Computed values

Mg4W3TeO16 (P2) by HSE06 => density 6.52 g/cm³, energy above competing phases 1 meV/atom
Li₄Sr₂CaGe₂N₆ (Cm) by r2SCAN => bulk modulus 73 GPa
Sr₃La₂Pb₃ (P6₃/mcm), (101̄2) facet by r2SCAN => work function 3.2 eV
Hf₆Os₅Au₂ (I4/mmm) by r2SCAN => density 17.78 g/cm³, cohesive energy 7.28 eV/atom, states at Fermi level 0.196 per eV per atom
4H polytype of indium monoarsenide by r2SCAN+rVV10 => bulk modulus 60 GPa; vs experiment: InAs (F-43m): bulk modulus = 58.4 GPa
Hf₄TiTe₄ (I4/m) by r2SCAN => net moment 0.0 μB/atom
CsCe12O24 (P-3m1) by r2SCAN => energy of formation -3.6 eV/atom
CaGdO₂ (R3̄m) by r2SCAN => largest atomic moment 6.95 μB, magnetisation 0.00 T, size of the spin polarisation at Fermi level 0.00 %, lead of parallel spins over the best other order -30 meV per magnetic atom
Ir₂TaGa (I4/mmm) by r2SCAN => calculated band gap 0.0 eV
CsCuSnSe₃ (Cmcm) by r2SCAN+rVV10 => shear modulus 15 GPa, Young's modulus 40 GPa
Pd₂GaAlGe₄Ir₄Te₆ (P2₁) by r2SCAN+rVV10 => density 9.72 g/cm³, energy above competing phases 45 meV/atom, cohesive energy 4.73 eV/atom
Cu2O(SeO3) (P213) by r2SCAN+U => largest atomic moment 0.69 μB, magnetisation 0.13 T, lead of parallel spins over the best other order -11 meV per magnetic atom; vs experiment: ordered moment = 0.61 μB (for Cu, total ordered moment per Cu, two-sublattice ferrimagnetic model, neutron powder diffraction), saturation moment per atom = 0.1429 μB (single crystal, 2 K, SQUID magnetometry)